Calculated properties

tetragonal ordered MgSn<sub>0.5</sub>Si<sub>0.5</sub>As<sub>2</sub> (I-4)
functional: r2SCAN+rVV10
energy of formation: -0.40 eV per atom

aragonite-type BLaO<sub>3</sub>
functional: DFT (r2SCAN)
energy of formation: -3.34 eV per atom

hexagonal Ti<sub>5</sub>Ga<sub>3</sub> intermetallic (P6<sub>3</sub>/mcm), no spin
functional: DFT (r2SCAN)
energy of formation: -0.47 eV per atom

tetragonal Ti<sub>2</sub>NbPd intermetallic (P4/mmm)
functional: DFT (r2SCAN)
energy of formation: -0.32 eV per atom

tetragonal MoRu<sub>4</sub>Ga<sub>3</sub> intermetallic (I4/mmm)
functional: DFT (r2SCAN)
energy of formation: -0.34 eV per atom

monoclinic Sr<sub>2</sub>CeMnO<sub>6</sub> (strontium cerium manganese oxide) (P2<sub>1</sub>/c)
functional: r2SCAN+U
energy of formation: -3.00 eV per atom

rhombohedral Pd<sub>2</sub>Te<sub>3</sub> (palladium telluride) (R-3m)
functional: optB86b-vdW
energy of formation: -0.32 eV per atom

monoclinic Ca<sub>2</sub>V<sub>3</sub>O<sub>8</sub> (calcium vanadium oxide) (C2/m)
functional: r2SCAN+U+rVV10
energy of formation: -2.84 eV per atom

RbCu2S3 (Cmcm)
functional: DFT (r2SCAN)
energy of formation: -0.57 eV per atom

monoclinic Y<sub>2</sub>ScFeGe<sub>3</sub> (yttrium scandium iron germanide) (C2/m)
functional: DFT (r2SCAN)
energy of formation: -0.76 eV per atom

orthorhombic Rb<sub>2</sub>CuVS<sub>4</sub> (rubidium copper vanadium sulfide) (Fddd)
functional: DFT (r2SCAN)
energy of formation: -1.22 eV per atom

trigonal Mn<sub>2</sub>Ga<sub>3</sub> intermetallic (P-3m1)
functional: DFT (r2SCAN)
energy of formation: -0.15 eV per atom

hexagonal Ca<sub>3</sub>Si<sub>4</sub> (calcium silicide) (P6<sub>3</sub>/m)
functional: DFT (r2SCAN)
energy of formation: -0.53 eV per atom
observed: formation enthalpy = -284.2 kJ/mol (powder, 298 K, Knudsen effusion mass spectrometry and microbalance)

orthorhombic BaPt<sub>2</sub>In<sub>4</sub> intermetallic (Pnma)
functional: DFT (r2SCAN)
energy of formation: -0.71 eV per atom

triclinic NiAlW<sub>2</sub>O<sub>8</sub> (nickel aluminum tungsten oxide) (P1)
functional: r2SCAN+U
energy of formation: -2.26 eV per atom

AlSiCN (Pmn21)
functional: DFT (r2SCAN)
energy of formation: -0.91 eV per atom

orthorhombic ZrSnTe<sub>4</sub> (zirconium tin telluride) (Cmc2<sub>1</sub>)
functional: r2SCAN+rVV10
energy of formation: -0.64 eV per atom

Gd4SnSe3 (R-3m)
functional: hybrid DFT (HSE06)
energy of formation: -1.64 eV per atom

PdInSb (P42/mmc)
functional: r2SCAN+rVV10
energy of formation: -0.39 eV per atom

InSbTe3 (P21/m)
functional: r2SCAN+rVV10
energy of formation: -0.26 eV per atom

Mn2Pd3 (Cmcm)
functional: DFT (r2SCAN)
energy of formation: -0.48 eV per atom

cubic Ba<sub>2</sub>CaOsO<sub>6</sub> (barium calcium osmium oxide) (Fm-3m)
functional: DFT (r2SCAN)
energy of formation: -2.53 eV per atom

orthorhombic Hf<sub>2</sub>VC<sub>3</sub> (hafnium vanadium carbide) (Immm)
functional: DFT (r2SCAN)
energy of formation: -0.78 eV per atom

rhombohedral Mg<sub>5</sub>Ta<sub>3</sub>N<sub>8</sub> (magnesium tantalum nitride) (R-3m)
functional: DFT (r2SCAN)
energy of formation: -1.30 eV per atom